How well do first-principles methods describe pyrargyrite (Ag3SbS3) (R3c)?

### Volume
| source | value | notes |
|---|---|---|
| lab | 21.94 Å³/atom | diffraction |
| lab | 21.91 Å³/atom | diffraction |
| PBE | 23.76 Å³/atom | calculated |
| HSE06 | 23.68 Å³/atom | calculated |
| r2SCAN | 22.82 Å³/atom | calculated |
| PET-OMat-S (machine-learned potential) | 23.59 Å³/atom | calculated |
| PBEsol | 21.32 Å³/atom | calculated |
| PET-OMAD-S (machine-learned potential) | 21.28 Å³/atom | calculated |
| r2SCAN+rVV10 | 23.24 Å³/atom | calculated |

### Lattice constant a
| source | value | notes |
|---|---|---|
| lab | 11.047 Å | - |
| lab | 11.052 Å | pyrargyrite |
| lab | 11.046 Å | diffraction |
| HSE06 | 10.98 Å | calculated |
| r2SCAN | 10.92 Å | calculated |
| PBE | 10.93 Å | calculated |

### Band gap
| source | value | notes |
|---|---|---|
| lab | 1.84 eV | pyrargyrite, powder, diffuse reflectance spectroscopy |
| lab | 1.93 eV | optical gap, pyrargyrite, single crystal, 300 K, synthetic crystal, absorption edge |
| lab | 1.91 eV | single crystal, 300 K, optical absorption edge |
| lab | 1.8 eV | pyrargyrite |
| AM05 | 1.03 eV | calculated |
| LAK | 1.60 eV | calculated |
| HISS+SOC | 2.22 eV | calculated |
| r2SCAN+rVV10 | 0.81 eV | calculated |
| HSE06 | 1.65 eV | calculated |
| PBEsol | 0.42 eV | calculated |
| GW (G0W0@r2SCAN) | 1.73 eV | calculated |
| mTASK | 1.99 eV | calculated |
| DD-r2SCANH with spin-orbit coupling | 1.80 eV | calculated |
| PW91 | 0.95 eV | calculated |
| r2SCAN | 1.13 eV | calculated |
| PBE | 0.94 eV | calculated |

### Formation energy
| source | value | notes |
|---|---|---|
| lab | -141 kJ/mol, or -0.209 eV per atom | formation enthalpy, at 298 K, by electromotive force measurements |
| PET-OMAD-S (machine-learned potential) | -0.127 eV/atom | calculated |
| r2SCAN | -0.209 eV/atom | calculated |
| r2SCAN+rVV10 | -0.132 eV/atom | calculated |
| PBEsol | -0.136 eV/atom | calculated |
| PBE | -0.144 eV/atom | calculated |
| HSE06 | -0.216 eV/atom | calculated |

### C11
| source | value | notes |
|---|---|---|
| lab | 52.7 GPa | pyrargyrite, single crystal |
| r2SCAN | 44.9 GPa | calculated |

### Lattice constant c
| source | value | notes |
|---|---|---|
| lab | 8.719 Å | pyrargyrite |
| PBE | 9.613 Å | calculated |
| HSE06 | 9.547 Å | calculated |
| r2SCAN | 9.285 Å | calculated |

### C12
| source | value | notes |
|---|---|---|
| lab | 26.3 GPa | pyrargyrite, single crystal |
| r2SCAN | 26.3 GPa | calculated |

### Density
| source | value | notes |
|---|---|---|
| lab | 5.76 g/cm³ | trigonal |
| lab | 5.85 g/cm³ | pyrargyrite, pure mineral |
| lab | 5.8 g/cm³ | pyrargyrite |
| HSE06 | 5.412 g/cm³ | calculated |
| r2SCAN+rVV10 | 5.53 g/cm³ | calculated |
| PBE | 5.41 g/cm³ | calculated |
| r2SCAN | 5.63 g/cm³ | calculated |

### C33
| source | value | notes |
|---|---|---|
| lab | 35.6 GPa | pyrargyrite, single crystal |
| r2SCAN | 31.1 GPa | calculated |